Calculated properties

Crystal  Symmetry  Theory  Calculated Eg (direct) [eV]  measured
SiAs  P63/mmc  HSE06 hybrid DFT  2.23  SiAs (C2/m): band gap = 1.45 eV (powder, diffuse reflectance)